First-principles data

| Crystal | Symmetry | Case | Functional | Remark | Highest-frequency Γ mode without LO–TO splitting [1/cm] | lab value |
|---|---|---|---|---|---|---|
| Pd$_{2}$InF$_{8}$ | C2/m, monoclinic | - | HISS | without LO-TO splitting | 633 | - |
| In$_{3}$AlSb$_{4}$ | Pm, monoclinic | in the unit cell of Ga$_{3}$AlSb$_{4}$ | PBEsol | without LO-TO splitting | 370 | - |
| Al$_{3}$Ga$_{2}$PAs$_{4}$ | Imm2, orthorhombic | - | PBEsol | without LO-TO splitting | 415 | - |
| Cd$_{3}$Mg$_{3}$S$_{2}$Se$_{4}$ | P3m1, trigonal | - | PET-OMat-S (machine-learned potential) | without LO-TO splitting | 350 | - |
| Pt2MgGa | P4/mmm | - | PBEsol | without LO-TO splitting | 289 | - |
| Ca$_{3}$GeO | Imma, orthorhombic | ε$_{biax}$ = +0.75% in the (001) plane | MACE-MPA-0+D3(BJ) (machine-learned potential) | without LO-TO splitting | 357 | - |
| CaMg$_{2}$P$_{2}$ | P$\bar{3}$m1, trigonal | -2.4% strain applied along the [0001] axis | PBEsol | without LO-TO splitting | 326 | - |
| KLuS2 | R-3m | on the lattice of KInS2 | PBEsol | without LO-TO splitting | 287 | unstrained KLuS2 (R-3m): highest zone-centre phonon = 287 cm⁻¹ (single crystal, 300 K, Raman) |
| NbRuCo2 | P4/mmm | +4.5% shear strain between [001] and [110] | PBEsol | without LO-TO splitting | 256 | - |
| Ti3MoCN | Imm2 | - | MACE-MPA-0 (machine-learned potential) | without LO-TO splitting | 656 | - |
| Zn$_{2}$Sn | Fm$\bar{3}$m, cubic | - | HSE06 | without LO-TO splitting | 136 | - |
| Pt2Al3 | I4/mmm | on the lattice of Ru2Al3 | HSE06 | without LO-TO splitting | 397 | - |
| Rb$_{2}$NaCaF$_{6}$ | Fm$\bar{3}$m, cubic | 6 GPa | PBEsol | without LO-TO splitting | 486 | - |
| SnSe | Fmm2, orthorhombic | 4 GPa | LDA | without LO-TO splitting | 164 | - |
| FeCu$_{2}$Ga$_{4}$ | I4/mmm, tetragonal | ε$_{biax}$ = -2% in the (100) plane | PBEsol | without LO-TO splitting | 320 | - |
| In2GaAlO6 | P-6m2 | - | PET-OMAD-S (machine-learned potential) | without LO-TO splitting | 708 | - |
| ZnSnAs$_{2}$ | P$\bar{4}$m2, tetragonal | in the unit cell of ZnSnP$_{2}$ | r²SCAN | without LO-TO splitting | 281 | - |
| Pb$_{4}$SSe$_{2}$Te | P$\bar{4}$m2, tetragonal | - | PET-OMat-S (machine-learned potential) | without LO-TO splitting | 196 | - |
| Sc$_{2}$CrAuC | P4/mmm, tetragonal | 4 GPa | HSE06 | without LO-TO splitting | 751 | - |
| Ti2Co | I4/mmm | at 8 GPa | HSE06 | without LO-TO splitting | 365 | - |
| Te$_{2}$Se | P6$_{3}$mc, hexagonal | 6 GPa | r²SCAN+D3(BJ) | without LO-TO splitting | 219 | - |
| Lu3HfPd4 | Cm | -0.8% uniaxial strain along [001] | PET-OMat-S (machine-learned potential) | without LO-TO splitting | 156 | - |
| Sn2O3 | C2/m | +2% biaxial strain in the (001) plane, other dimensions held | HSE06+D3(BJ) | without LO-TO splitting | 690 | - |
| Ge$_{5}$C$_{3}$ | R3m, rhombohedral | - | GFN1-xTB (tight binding) | without LO-TO splitting | 665 | - |